First-principles data

Calculations on YLu3Ni4Sb4 [P-43m] with r²SCAN+rVV10 yield an atomic volume of 20 A^3/atom.
With PBE, we obtain for orthorhombic LiAuCl2 [No. 38] (remark: doubtful: it includes the strain energy of another functional's geometry) an E_form of -0.8 eV/atom.
Calculations on CSi2O6 [C2] with PBEsol (remark: without LO-TO splitting) yield a top zone-centre optical mode of 1166 cm⁻¹.
Calculations on orthorhombic Ni2Si [No. 62] with PBEsol yield an a of 4.915 angstrom, a cell length b of 3.700 angstrom, a cell length c of 7.008 angstrom, a theoretical density of 7.582 g/cc, a mean nearest-neighbour distance of 2.301 angstrom and a shortest Ni–neighbor distance in the first coordination shell of 2.291 angstrom. In experiments on it, a = 5.007 Å (powder XRD at room temperature, on the paper's own axes) and the density is 7.23 g/cm³ (orthorhombic).